Simulation summary

At the r²SCAN level, K5CoSeO2 (P4/mmm, No. 123) shows a magnetic moment of 0.22 μB per atom.
Measurements on C10H10Cl4N2Pt (C2/m) at ambient pressure find a volume of 11.74 Å³/atom (173 K, diffraction). According to rVV10, C10H10Cl4N2Pt (C2/m, No. 12) (at 1.5 GPa) has a volume of 10.9 Å³ per atom.
According to mBEEF, RbLiGeF6 (P312, No. 149) (+3% biaxial strain in the (11-20) plane) has an onset of strong absorption (10 per μm) of 7.873 eV, a reflectance at 589 nm of 2.302 %, a refractive index at 589 nm of 1.358, an extinction coefficient at 589 nm of 0.000, a refractive index at 193 nm of 1.453 and an extinction coefficient at 193 nm of 0.000.
At the HSE06 level, VMo3B4 (Cmc21, No. 36) (Cmc21 order with 40% unlike pairs) shows a density of states within about 0.4 eV of the Fermi level of 0.394 states/eV per atom.
At the r²SCAN level, Ag2SiSeTe2 (Cmc21) (+1.6% biaxial strain in the (100) plane, other dimensions held) shows a calculated smallest direct gap of 0.845 eV.
According to SevenNet-0 (machine-learned potential), Mn3Se4 (Fd-3m, No. 227) (on the lattice of Ni3Se4) has a longitudinal speed of sound in a polycrystal of 4.064 km/s, a transverse speed of sound in a polycrystal of 1.990 km/s and an elastic Debye temperature of 255.7 K.
According to HSEsol, NbMoC2 (P-62m) has a calculated band gap of 0.00 eV.
According to mBEEF, CaPt2Au4 (I4/mmm, No. 139) has a density of states within about 0.2 eV of the Fermi level of 0.402 states/eV per atom.
At the r2SCAN+D3(BJ) level, neon (Ne) (Fm-3m, No. 225) (remark: doubtful) shows a hole mass (harmonic mean over directions) of 5.436 m_e.
At the HSE06 level, CdBH5 (C2/c, No. 15) (on the lattice of ZnBH5) shows a mean distance to the nearest neighbour of 1.386 Å and a mean distance from the Cd site to its 2 nearest neighbours of 1.806 Å.
At the GGA-PBEsol level, InAl6P6Sb (R3m, No. 160) shows a formation energy of -0.41 eV per atom.
According to r2SCAN+D3(BJ), C4HN5 (P21/c, No. 14) (+2.4% biaxial strain in the (010) plane, other dimensions held) has a mean distance to the nearest neighbour of 1.196 Å, a shortest distance from N to its first shell of neighbours of 1.022 Å and a longest distance from N to its first shell of neighbours of 1.340 Å.
At the r²SCAN level, Co2Pd2Ni3 (Cm, No. 8) (+1.5% shear strain between [010] and [100]) shows a magnetic moment of 0.95 μB per atom.
According to HSE06@PBE, scheelite-type barium tungstate (I41/a, No. 88) (-0.75% biaxial strain in the (001) plane) has a calculated smallest direct gap of 6.570 eV.
According to r²SCAN, InTe (Fm-3m) (-1.2% uniaxial strain along [111]) has a density of states within about 0.2 eV of the Fermi level of 0.477 states/eV per atom, a mean Fermi velocity of 9.519 10⁵ m/s, an energy relative to the unstrained cell of 0.608 meV/atom and a uniaxial stress, positive in tension of -0.510 GPa.
At the rVV10 level, Sc2CF2 (P-3m1, No. 164) shows an elastic constant C33 of 57.70 GPa, an elastic constant C44 of 65.03 GPa, a Poisson's ratio (Hill average) of 0.207, a longitudinal speed of sound in a polycrystal of 6.590 km/s, a transverse speed of sound in a polycrystal of 4.003 km/s and an elastic Debye temperature of 565.6 K.
According to rVV10, C10H5ClS3 (P-1, No. 2) has an electron effective mass of 2.72 electron masses.
At the rVV10 level, C5H7N3O3 (P21/c) (at 4 GPa) shows a lowest optical phonon at the zone centre (negative if imaginary) of 45.75 cm⁻¹.
According to EAM (force field), Ti3Mo5 (P4/mmm) (remark: without LO-TO splitting) has a highest zone-center phonon of 268 cm⁻¹.
According to HSE03, a sheet of ZrSiTe (+3% uniaxial strain along a shortest lattice vector, other dimensions held) has a calculated band gap of 0.00 eV.
According to r²SCAN, AgZnSeH (R-3m, No. 166) has a volume of 16.8 Å³ per atom.
According to r2SCAN+D3(BJ), OsSb6O12 (R-3, No. 148) (on the lattice of OsBi6O12) has a density of states within about 0.4 eV of the Fermi level of 0.322 states/eV per atom.
According to PBEsol+SOC, chromium phosphate (CrPO4) (Cmcm, No. 63) (at 15 GPa) has a magnetic moment of 0.50 μB per atom.
According to GGA-PBEsol, alpha-magnesium sesquicarbide (+2% biaxial strain in the (001) plane, other dimensions held) (remark: doubtful) has a hole mass (harmonic mean over directions) of 1.250 m_e.
At the B3LYP level, Li2HSbS4 (P1, No. 1) shows a calculated smallest direct gap of 3.454 eV.
According to GGA-PBEsol, CoRh6Ni (I4/mmm) has a density of states within about 0.4 eV of the Fermi level of 1.516 states/eV per atom, a spin polarisation near the Fermi level of -0.83 %, a shear modulus (Hill average) of 144.1 GPa, a Young's modulus (Hill average) of 366.8 GPa, a highest zone-centre vibration of the computed cell of 255.1 cm⁻¹ and a largest spin moment on one atom of 1.728 μB.
According to HSE06, TaCo2B4 (Immm, No. 71) has an elastic Debye temperature of 786.5 K.
According to r²SCAN, CdMnTe2 (Cm, No. 8) (-2% biaxial strain in the (001) plane) has a magnetic moment of 0.00 μB per atom.
According to r²SCAN, Mg3Cd3S4Se2 (P3m1) has a hole mass (harmonic mean over directions) of 0.526 m_e.
Experimentally, KCN (NaCl type, Fm-3m) has a Debye temperature of 123 K (from elastic constants). At the vdW-DF3-opt1 level, orthorhombic potassium cyanide (Pmmn, No. 59) shows an elastic Debye temperature of 235.2 K.
According to r²SCAN, WTa2VC3 (R3m) has a density of states within about 0.2 eV of the Fermi level of 0.402 states/eV per atom.
According to HSE06, Mg2Hg3Se5 (I-4m2, No. 119) has a calculated smallest direct gap of 1.095 eV and a median energy of the optical transitions of 4.926 eV.